Calculations on CoPt2Ni (Pmmm) (+3% biaxial strain in the (100) plane, other dimensions held) with PBEsol yield a net magnetic moment μ of 0.83 μ_B/atom.
With PW91, we obtain for nickel monosilicide (Fm-3m, no. 225) a density of states within about 0.2 eV of the Fermi energy of 0.587 states/eV per atom and a ⟨v_F⟩ of 7.963 10⁵ m/s.
Calculations on Hg2MgSTe2 (Imm2) (+1% uniaxial strain along [100]) with MACE-MPA-0 (machine-learned potential) yield a minimum optical phonon frequency ω_min at the Γ point (imaginary modes negative) of 18.02 cm^-1.
With PBE, we obtain for YCo5 (P6/mmm, no. 191) a mean atomic volume of 13.7 Å3/atom. When YCo5 (P6/mmm) is measured, the volume is 13.88 Å³/atom (diffraction).